Calculated properties

r²SCAN gives GeMo2Ti4Zn (R3m, rhombohedral) a calculated Eg of 0.00 eV. r²SCAN gives Bi2Ni (C2/m, monoclinic) a calculated Eg of 0.00 eV. HSE06 gives Na2WO4 (C2/c) a calculated Eg of 5.48 eV. HSE06 gives NaNbSe2 (P6_3/mmc, hexagonal) a calculated Eg of 0.99 eV. vdW-DF-cx predicts that CdI4Pb (P2/m, monoclinic) has a calculated Eg of 2.02 eV. G0W0 with spin-orbit coupling predicts that TiGeO4 (I-4) has a calculated Eg of 7.33 eV. r²SCAN+U gives FLi2MnO2 (C2/m, monoclinic) a calculated Eg of 2.03 eV. r²SCAN gives Li2NO2P (Cmc2_1, orthorhombic) a calculated Eg of 6.53 eV. r²SCAN+rVV10 gives RaB2S4 (C2/c) a calculated Eg of 2.98 eV. r²SCAN gives LuRh2Y (Fm-3m, cubic) a calculated Eg of 0.00 eV. HSE06 gives BeH4N2 (I-42d, tetragonal) a calculated Eg of 5.13 eV. r²SCAN+rVV10 gives Ba3O9Ti2Zr (Cm, monoclinic) a calculated Eg of 2.62 eV. r²SCAN predicts that NbReSi (P-62m) has a calculated Eg of 0.00 eV. As measured, NbReSi (Ima2) has a band gap of 0 eV (a metal, no gap). DD-RSH-CAM with spin-orbit coupling gives orthorhombic Br2Pb a calculated Eg of 4.05 eV. As measured, it has a band gap of 4.23 eV (from exciton spectrum). HSE06 gives Li2O4W (P2_1/c, monoclinic) a calculated Eg of 4.74 eV. As measured, Li2O4W (R-3) has an optical gap of 3.5 eV (indirect-transition Tauc fit, Kubelka-Munk Tauc plot). DD-r²SCANH with spin-orbit coupling predicts that Ca2PbI6 (P-31m) has a calculated Eg of 3.57 eV.